Calculated properties

Task: estimate the PBE result for orthorhombic Sr3AlAs3 (#64) (-1.5% uniaxial strain along [100]).
Answer: atomic volume 29.0 Å3/atom
Measurements on unstrained Sr3AlAs3 (Cmce) find a volume of 28.48 Å³/atom (200 K, diffraction).

Q: What does LDA give for rhombohedral calcium nitride bromide (Ca2NBr) (#166) (+0.75% biaxial strain in the (0001) plane)?
A: The atomic volume is 19.5 Å3/atom.

Task: estimate the MACE-MPA-0 (machine-learned potential) result for orthorhombic Ga3P2N (#36).
Answer: atomic volume 17.3 Å3/atom

Task: estimate the PET-OMAD-S (machine-learned potential) result for cubic indium monosulfide (InS) (#216).
Answer: atomic volume 30.3 Å3/atom
In the lab, InS (Pnnm) shows a volume of 23.29 Å³/atom (diffraction).

Q: What does PBEsol give for trigonal GeSi5 (#164)?
A: The atomic volume is 20.4 Å3/atom.

Q: What does r2SCAN give for orthorhombic Nb3HfO8 (#65)?
A: The atomic volume is 12.1 Å3/atom.

Task: estimate the r2SCAN result for hexagonal HfWN2 (#187) (at 8 GPa).
Answer: atomic volume 10.6 Å3/atom

Task: estimate the SCAN result for hexagonal aluminum nitride (AlN) (#194) (started as NiAs type).
Answer: atomic volume 8.4 Å3/atom
In the lab, AlN (P63mc) shows a volume of 10.43 Å³/atom (diffraction).

Task: estimate the PBEsol result for hexagonal vanadium nitride (VN) (#194).
Answer: atomic volume 8.3 Å3/atom
Measurements on VN (Fm-3m) find a volume of 8.82 Å³/atom (293 K, diffraction).

Task: estimate the rev-vdW-DF2 result for hexagonal GaB5N6 (#189) (-0.8% biaxial strain in the (11-20) plane).
Answer: atomic volume 9.5 Å3/atom

Task: estimate the r2SCAN result for hexagonal Fe6GaBi (#187) (spins alternating (0001) planes).
Answer: atomic volume 13.9 Å3/atom

Task: estimate the PBEsol result for orthorhombic TlGaAlP3 (#44).
Answer: atomic volume 22.3 Å3/atom

Q: What does r2SCAN+rVV10 give for trigonal Pt6GeSi2 (#157) (+1.5% biaxial strain in the (0001) plane)?
A: The atomic volume is 15.1 Å3/atom.

Q: What does PBEsol give for rhombohedral ordered Cd0.4Zn0.6S0.8Se0.2 (#160)?
A: The atomic volume is 22.0 Å3/atom.

Q: What does r2SCAN give for triclinic La4LuSc3O12 (#2)?
A: The atomic volume is 13.7 Å3/atom.

Q: What does rev-vdW-DF2 give for monoclinic P2SiWO8 (#6)?
A: The atomic volume is 12.5 Å3/atom.